compound; symmetry; observed; theory; remark; computed direct band gap [eV]
NdInO3; Pnma; optical gap 4.13 eV (powder, diffuse reflectance); HSE06; 4f levels left out; 4.26